Compound  Space group  System  Theory  Remark  Highest Γ-point phonon frequency [cm-1]  observed
AlTa  P4/mmm  -  DFT-PBEsol  without LO-TO splitting  303  -
PtS2  P-3m1  ε_biax = -1% in the (0001) plane  PBE+D3(BJ)  without LO-TO splitting  336  PtS2 (P-3m1): highest zone-centre phonon = 343 cm⁻¹ (film, Raman)
GeSi3  R3m  ε_biax = +3% in the (0001) plane  PET-MAD-S 1.6 (machine-learned potential)  without LO-TO splitting  478  Si0.75Ge0.25 (diamond-type random alloy, Fd-3m): highest zone-centre phonon = 502 cm⁻¹ (film, 300 K, Raman scattering)
W3MoO12  Pmm2  +1.6% biaxial strain in the (001) plane, other dimensions held  PET-MAD-S 1.6 (machine-learned potential)  without LO-TO splitting  943  -
Sb2Se2Te  R-3m  ε_biax = +3% in the (0001) plane  MACE-MPA-0+D3(BJ) (machine-learned potential)  without LO-TO splitting  189  -
AlGaO3  Pm-3m  -  MACE-MPA-0 (machine-learned potential)  without LO-TO splitting  753  -
Sr4ICl7  Pm  -  PET-OMat-S (machine-learned potential)  without LO-TO splitting  202  -
ZnNiLa2Sb4  P-4m2  -  DFT-PBE  without LO-TO splitting  199  -